| Crystal | Symmetry | observed | Functional | Result |
|---|---|---|---|---|
| Sr5Cu2N4 | #130 | - | r2SCAN shifted to the HSE06 gap | refractive index at long wavelengths 2.74; electronic permittivity 7.51; refractive index at 589 nm 2.64; birefringence at long wavelengths 0.058; birefringence at 589 nm 0.933; onset of direct absorption at 1 per μm 0.81 eV |
| Na2Bi(CO3)(PO4) | #11 | - | r2SCAN shifted to the HSE06 gap | refractive index at long wavelengths 1.70; electronic permittivity 2.89; refractive index at 589 nm 1.73; birefringence at long wavelengths 0.067; birefringence at 589 nm 0.070; Abbe number 34 |
| Mn5Ti3O16 | Cm | - | r2SCAN+U shifted to the HSE06 gap | refractive index at long wavelengths 2.44; electronic permittivity 5.96; refractive index at 589 nm 2.58; birefringence at long wavelengths 0.117; birefringence at 589 nm 0.124; Abbe number 13 |
| LiSr2US5 | #36 | - | r2SCAN shifted to the HSE06 gap | refractive index at long wavelengths 2.33; electronic permittivity 5.44; refractive index at 589 nm 2.53; birefringence at long wavelengths 0.223; birefringence at 589 nm 0.295; onset of direct absorption at 1 per μm 2.34 eV |
| TiP2H8Br6 | #164 | - | r2SCAN+rVV10 shifted to the HSE06 gap | refractive index at long wavelengths 2.07; electronic permittivity 4.28; refractive index at 589 nm 2.24; birefringence at long wavelengths 0.023; birefringence at 589 nm 0.018; Abbe number 5.9 |
| Zn2MnSbO6 | #1 | - | r2SCAN+U shifted to the HSE06 gap | refractive index at long wavelengths 2.08; electronic permittivity 4.31; refractive index at 589 nm 2.15; birefringence at long wavelengths 0.165; birefringence at 589 nm 0.205; Abbe number 19 |
| C14H20N2NaO2P | #9 | - | r2SCAN+rVV10 shifted to the HSE06 gap | refractive index at long wavelengths 1.72; electronic permittivity 2.94; refractive index at 589 nm 1.77; birefringence at long wavelengths 0.177; birefringence at 589 nm 0.225; Abbe number 15 |
| La2LuRhO6 | #14 | - | r2SCAN shifted to the HSE06 gap | refractive index at long wavelengths 2.18; electronic permittivity 4.76; refractive index at 589 nm 2.24; birefringence at long wavelengths 0.026; birefringence at 589 nm 0.029; Abbe number 29 |
| Na4Cu3FeO8 | #166 | - | r2SCAN+U shifted to the HSE06 gap | refractive index at long wavelengths 2.34; electronic permittivity 5.47; refractive index at 589 nm 2.67; birefringence at long wavelengths 0.347; birefringence at 589 nm 0.541; onset of direct absorption at 1 per μm 2.68 eV |
| Ti2ON2 | #1 | - | r2SCAN shifted to the HSE06 gap | refractive index at long wavelengths 3.01; electronic permittivity 9.06; refractive index at 589 nm 3.36; birefringence at long wavelengths 0.065; birefringence at 589 nm 0.122; onset of direct absorption at 1 per μm 2.37 eV |
| TlBi2NpO8 | #12 | - | r2SCAN shifted to the HSE06 gap | refractive index at long wavelengths 2.47; electronic permittivity 6.09; refractive index at 589 nm 3.22; birefringence at long wavelengths 0.321; birefringence at 589 nm 1.126; onset of direct absorption at 1 per μm 2.12 eV |
| LiInPaBr6 | #163 | - | r2SCAN+rVV10 shifted to the HSE06 gap | refractive index at long wavelengths 1.87; electronic permittivity 3.50; refractive index at 589 nm 1.92; birefringence at long wavelengths 0.006; birefringence at 589 nm 0.009; Abbe number 26 |
| CaLaMgTaO6 | #7 | - | r2SCAN shifted to the HSE06 gap | refractive index at long wavelengths 1.99; electronic permittivity 3.98; refractive index at 589 nm 2.03; birefringence at long wavelengths 0.021; birefringence at 589 nm 0.023; Abbe number 40 |
| Na3Sm2DySe6 | #12 | - | r2SCAN+rVV10 shifted to the HSE06 gap | refractive index at long wavelengths 2.39; electronic permittivity 5.69; refractive index at 589 nm 2.55; birefringence at long wavelengths 0.137; birefringence at 589 nm 0.187; Abbe number 10 |
| SrNpN3 | #12 | - | r2SCAN shifted to the HSE06 gap + SOC | refractive index at long wavelengths 3.51; electronic permittivity 12.3; refractive index at 589 nm 3.39; birefringence at long wavelengths 0.934; birefringence at 589 nm 0.552; onset of direct absorption at 1 per μm 1.03 eV |
| TiCl3 | #15 | TiCl3 (P63/mcm): refractive index = 1.85 (at 700 nm, optical interference during film growth) | r2SCAN+U+rVV10 shifted to the HSE06 gap | refractive index at long wavelengths 1.93; electronic permittivity 3.74; refractive index at 589 nm 2.00; birefringence at long wavelengths 0.138; birefringence at 589 nm 0.186; onset of direct absorption at 1 per μm 2.67 eV |
| Cs4EuBr6 | R-3c | - | r2SCAN+rVV10 shifted to the HSE06 gap | refractive index at long wavelengths 1.64; electronic permittivity 2.68; refractive index at 589 nm 1.66; birefringence at long wavelengths 0.010; birefringence at 589 nm 0.012; Abbe number 36 |
| olivine-type NaEuGeO4 | - | - | r2SCAN shifted to the HSE06 gap | refractive index at long wavelengths 1.72; electronic permittivity 2.97; refractive index at 589 nm 1.76; birefringence at long wavelengths 0.045; birefringence at 589 nm 0.053; Abbe number 28 |
| BaErCuTe2Se | Cmcm | - | r2SCAN+rVV10 shifted to the HSE06 gap | refractive index at long wavelengths 2.77; electronic permittivity 7.69; refractive index at 589 nm 3.13; birefringence at long wavelengths 0.058; birefringence at 589 nm 0.156; onset of direct absorption at 1 per μm 1.87 eV |
| Na2BaMg(PO4)2 | #164 | - | r2SCAN shifted to the HSE06 gap | refractive index at long wavelengths 1.63; electronic permittivity 2.66; refractive index at 589 nm 1.64; birefringence at long wavelengths 0.017; birefringence at 589 nm 0.017; Abbe number 76 |
| Sr2SnSbP | #11 | - | r2SCAN+rVV10 shifted to the HSE06 gap | refractive index at long wavelengths 3.14; electronic permittivity 9.83; refractive index at 589 nm 4.29; birefringence at long wavelengths 0.497; birefringence at 589 nm 1.494; onset of direct absorption at 1 per μm 1.36 eV |
| L21 Fe2TaAl | - | - | r2SCAN shifted to the HSE06 gap | refractive index at long wavelengths 4.46; electronic permittivity 19.9; refractive index at 589 nm 5.84; onset of direct absorption at 1 per μm 1.81 eV; calculated onset above band gap 0.00 eV; onset of direct absorption at 10 per μm 2.01 eV |
| KSbO3 | Fd-3m | - | r2SCAN shifted to the HSE06 gap | refractive index at long wavelengths 1.79; electronic permittivity 3.22; refractive index at 589 nm 1.83; Abbe number 31; onset of direct absorption at 1 per μm 3.89 eV; calculated onset above band gap 0.75 eV |
| Cs3LaTm2Te6 | #12 | - | r2SCAN+rVV10 shifted to the HSE06 gap | refractive index at long wavelengths 2.45; electronic permittivity 5.98; refractive index at 589 nm 2.71; birefringence at long wavelengths 0.106; birefringence at 589 nm 0.192; onset of direct absorption at 1 per μm 2.77 eV |